DFT results

TlInCdGeTe₄ (I222, #23) was studied in DFT-r2SCAN, where its calculated band gap equals 0.34 eV.

Li₂MgI₄ (Cmmm, #65) was studied in ωB97X, where its calculated smallest direct gap equals 8.938 eV.

Pb₄CdSe₅ (I4/mmm, #139) was studied in GFN1-xTB (tight binding), where its shear modulus (Hill average) equals 28.42 GPa, its Young's modulus (Hill average) equals 75.33 GPa, its elastic constant C11 equals 134.4 GPa, its elastic constant C12 equals 103.2 GPa, its elastic constant C13 equals 28.51 GPa and its elastic constant C33 equals 96.61 GPa.

SnNi₄S₄ (I4̄2m, #121) was studied in DFT (LDA), where its density of states within about 0.2 eV of the Fermi level equals 0.785 states/eV per atom.

ScPb₂TaO₆ (P4/mmm, #123) (P = 4 GPa) was studied in DFT-PBEsol (remark: doubtful), where its mean electron effective mass equals 0.43 m_e.

Within rVV10, Au₄Ag₂Bi₃ (C2/m, #12) is found to have a density of states within about 0.2 eV of the Fermi level of 0.378 states/eV per atom.

ordered Ge₀.₅Si₀.₅O₂ (Cmmm, #65) was studied in QSGW, where its calculated band gap equals 7.23 eV.

Within LAK, BaTa4O6 (P4/mmm) is found to have a density of states within about 0.4 eV of the Fermi level of 0.171 states/eV per atom.

Within DFT-HSE06, InGa₆P₇ (I4̄m2, #119) (biaxial ε∥ = -1%, (110) plane) is found to have a strain normal to the (110) plane of 0.903 %.

Within DFT-PBEsol, Rb₂ZnGeSe₄ (P4₂/mcm, #132) (remark: doubtful) is found to have a hole mass (harmonic mean over directions) of 0.675 m_e.

ScPt2Ga7 (I4/mmm) (+2.4% biaxial strain in the (110) plane, other dimensions held) was studied in SevenNet-0 (machine-learned potential), where its energy relative to the unstrained cell equals 10.90 meV/atom and its mean in-plane stress, positive in tension equals 3.874 GPa.

TiSiC₂ (P6₃mc, #186) (cell parameters taken from HfSiC₂) was studied in DFT (LDA), where its mean electron effective mass equals 0.77 m_e.

Within DFT-r2SCAN, SrZnC2O6 (R-3) is found to have a mean electron effective mass of 0.93 m_e.

Cd4HgSTe4 (R3m) was studied in PET-OMAD-S (machine-learned potential), where its lowest optical phonon at the zone centre (negative if imaginary) equals 16.96 cm⁻¹.

Within r²SCAN+rVV10, K₂TaNbO₆ (Imm2, #44) is found to have a calculated smallest direct gap of 2.547 eV.

Within DFT-PBEsol, Zr₂InN (P6₃/mmc, #194) (biaxial ε∥ = -1.6%, (0001) plane) is found to have a volume of 16.7 Å³/atom.

ordered Mg₀.₆Hg₀.₄Se (I4̄m2, #119) (ε_biax = +1.5% in the (001) plane, all other strains zero) was studied in LAK, where its calculated band gap equals 1.12 eV.

Within DFT-PBEsol, FeIr₂Zn (P4/mmm, #123) (biaxial ε∥ = +3%, (001) plane) is found to have a lattice constant a of 2.797 Å, a lattice constant c of 6.826 Å, a density of 15.72 g/cm³, a mean distance to the nearest neighbour of 2.586 Å, a shortest distance from Zn to its first shell of neighbours of 2.666 Å and a longest distance from Zn to its first shell of neighbours of 2.797 Å.

Ba₂AgCuTe₂F₂ (P4̄m2, #115) was studied in DFT (LDA), where its mean electron effective mass equals 0.26 m_e.

Mg₂Fe₃In (R3̄m, #166) was studied in DFT-PBEsol, where its calculated band gap equals 0.00 eV.

D024 HfPd3 (P63/mmc) was studied in DFT-PBEsol, where its volume equals 15.5 Å³/atom. When it is measured, the volume is 15.57 Å³/atom (diffraction).

Within DFT (LDA), ordered In₀.₆Al₀.₄P (R3m, #160) (ε_biax = -3% in the (112̄0) plane, all other strains zero) is found to have a hole mass (harmonic mean over directions) of 0.259 m_e.

Within DFT-r2SCAN, VCu₅ (Cmmm, #65) (cell parameters taken from VIr₅) is found to have a density of states within about 0.2 eV of the Fermi level of 0.509 states/eV per atom, a spin polarisation near the Fermi level of 8.59 % and a largest spin moment on one atom of 2.310 μB.

Within HSE06+D3, C₆H₆I₂N₂O (P1̄, #2) is found to have a lattice constant a of 7.774 Å, a lattice constant b of 7.850 Å, a lattice constant c of 8.197 Å, a density of 2.672 g/cm³ and a mean distance to the nearest neighbour of 1.299 Å. In the lab, it shows a = 7.693, b = 7.741, c = 8.184 Å (293 K, X-ray diffraction, on the paper's own axes).